Computed values

Formula, Symmetry, Case, Method, Remark, Result, observed
Ti2TaSi3C6, "P3m1, #156", -, PET-OMAD-S (machine-learned potential), -, bulk modulus B0 189 GPa, -
In4Se3S, "Pm, #6", -, MACE-MPA-0+D3(BJ) (machine-learned potential), -, lowest zone-center optical phonon frequency (negative if imaginary) 45.86 cm^-1, -
NiSi2, Fm-3m, "(111) surface, 12.4 Å film", PBE, -, electron work function 4.6 eV, NiSi2 (Fm-3m): work function = 5.03 eV
Pb2SeTe, "R-3m, #166", "(11-20) slab, 9.0 Å slab", HSE06, -, theoretical smallest direct gap 1.585 eV, "bulk PbSe0.5Te0.5 (alloy, Fm-3m): band gap = 0.3 eV (300 K, optical gap)"
Sc2AlN3, -, "(10-10) film, about 8 Å thick ({211} on the underlying cubic axes), with Y for the outermost Sc", PBE, -, average nearest-neighbor distance 2.045 Å; thickness d from the bottommost to the topmost atom 7.153 Å; distance from a substituent to the closest unsubstituted atom of the slab 2.170 Å, -
W2Ti, "Fmmm, #69", "(100) slab, 4.7 Å slab", r2SCAN, -, theoretical energy band gap 0.0 eV, -
α-NaFeO2-type BiKS2, -, "(10-10) slab, 10.8 Å slab", r2SCAN, -, average nearest-neighbor distance 2.719 Å; height difference between the highest and lowest nuclei in the film 9.545 Å; shortest nearest-neighbor distance 2.450 Å, -
Ga4Al3InSb8, R3m, -, SevenNet-l3i5 (machine-learned potential), -, E_f -0.1 eV atom⁻¹, -
spinel Al2CdSe4, -, -, PBE, -, theoretical width of the largest electronic gap close to EF 1.265 eV; theoretical HOMO-LUMO gap 1.265 eV, "Al2CdSe4 (I-4): band gap = 3.07 eV (single crystal, 85 K, transmittance and reflectance)"
monoclinic ZrO2, "P21/c, #14", "neutral Zr_i center, 24-atom host supercell, Zr-rich regime", PBE, -, formation energy 4.2 eV, -
NiCo5Pt2, "Immm, #71", -, EAM (force field), -, modulus of rigidity (Hill average) 57.52 GPa; isotropic Young's modulus in the Voigt–Reuss–Hill (VRH) scheme 156.9 GPa; largest normal-mode wavenumber at the simulation cell's Brillouin-zone center 283.7 cm^-1; ΔE_mix vs. Cmmm PtNi3 and Cmmm PtCo3 0.282 meV per atom; ν_VRH 0.364; longitudinal wave velocity of the polycrystalline aggregate 4.544 km/s, -
Zn2STe, "R3m, #160", -, PBE0@PBE, -, theoretical smallest direct gap 1.897 eV, -
Al2GaPAs2, Imm2, -, PET-OMat-S (machine-learned potential), -, ΔE_mix vs. Imm2 Ga3PAs2 and Imm2 Al3PAs2 4.445 meV per atom, -
hcp Ir, P63/mmc, "(10-10) surface, 7.1 Å film", vdW-DF-C09, -, electron work function 5.2 eV, "Ir (fcc (A1), Fm-3m): work function = 5.4 eV"
Ga2RhRu, "Fm-3m, #225", "(110) slab, 8.5 Å slab", PBEsol, -, density of electronic states g(E) within roughly 0.2 eV on either side of the Fermi level 0.595 states/eV per atom, -
AlBN2, -, "(11-20)-oriented slab, ≈9-Å-thick layer, film plane {110} in the underlying cubic frame", PBE+D3(BJ), -, theoretical energy band gap 2.5 eV, -
LaAlO3, Imma, "neutral O vacancy (site 2 of 2), 40-atom cell, from the pure elements", SevenNet-0 (machine-learned potential), -, formation energy 7.1 eV, -
NbTa2HfC4, "C2/m, #12", "neutral V_C center (next to 1 Hf, 2 Nb and 3 Ta), periodic cell with 32 atoms", BLYP, -, density of electronic states g(E) within roughly 0.4 eV on either side of the Fermi level 0.321 states/eV per atom, -
AlIn4As5, "R3m, #160", "(11-20) slab, 8.6 Å slab", RPBE, doubtful: it includes the strain energy of another functional's geometry, γ_surf 0.4 J/m², -
Sc2InGaN4, P2/m, "Sn substituting for Ga, 1 in 4", PBE, -, unit cell dimension a 5.504 Å; b-axis lattice constant 3.233 Å; c 5.585 Å; ⟨d⟩ from the doped site to its 6 NNs 2.266 Å; volume change per atom 1.763 %, -
MoTe2, -, "Sb_Te center in a sheet, substituted fraction x = 1/24", PBEsol, -, unit cell dimension a 3.480 Å; thickness d from the bottommost to the topmost atom 3.785 Å; ⟨d⟩ from the doped site to its 3 NNs 2.766 Å; relative variation of the area per atom -0.693 %, -
Co3S4, I41/amd, -, AM05, -, density of electronic states g(E) within roughly 0.4 eV on either side of the Fermi level 0.598 states/eV per atom, -
CaFeSi2O6, C2/c, "N substituting for O (site 1 of 3), 8.33% N", PBEsol, doubtful, theoretical width of the largest electronic gap close to EF 0.456 eV, -
CdZn3S4, "P-43m, #215", -, HSE06@PBE, -, theoretical energy band gap 2.9 eV, "Cd0.25Zn0.75S (alloy, P63mc): band gap = 3.2 eV (film, optical absorption)"
NiZnTe2, "P-3m1, #164", "(10-10) slab, 14.6 Å slab", PBEsol, -, density of electronic states g(E) within roughly 0.2 eV on either side of the Fermi level 0.585 states/eV per atom, -
In6Te7Se, "C2/m, #12", near configuration, SevenNet-0 (machine-learned potential), doubtful: it includes the strain energy of another functional's geometry, pairwise interaction energy ΔE_int (positive = repulsive) -0.011 eV, -
GaAl2BAs4, Pm, "neutral Ga vacancy, 32-atom cell", r2SCAN, -, average outward displacement of the defect's nearest neighbors -0.191 Å; maximum atomic displacement in the host lattice 0.343 Å, -
GaAlPSb, -, "(11-20) film, about 8 Å thick (on the ordered crystal's own axes), with N for the outermost Sb", PBE, -, average nearest-neighbor distance 2.167 Å; thickness d from the bottommost to the topmost atom 5.752 Å; distance from a substituent to the closest unsubstituted atom of the slab 1.835 Å, -
Al8Te4SeS3, -, sheet, LDA, -, hole effective mass (harmonic mean over directions) 0.217 m0, -
Ga3SbAs2, P3m1, "neutral As vacancy (site 1 of 4), 48-atom cell, from the pure elements", LDA, doubtful: it includes the strain energy of another functional's geometry, formation energy 2.9 eV, -
GaP, -, -, HSE06@PBE, -, theoretical energy band gap 2.2 eV, "band gap = 2.24 eV (sphalerite, 298 K)"
SnSb2Te4, -, "Ga_Sn center in a sheet, substituted fraction x = 1/4", LDA, -, electron work function 5.1 eV, -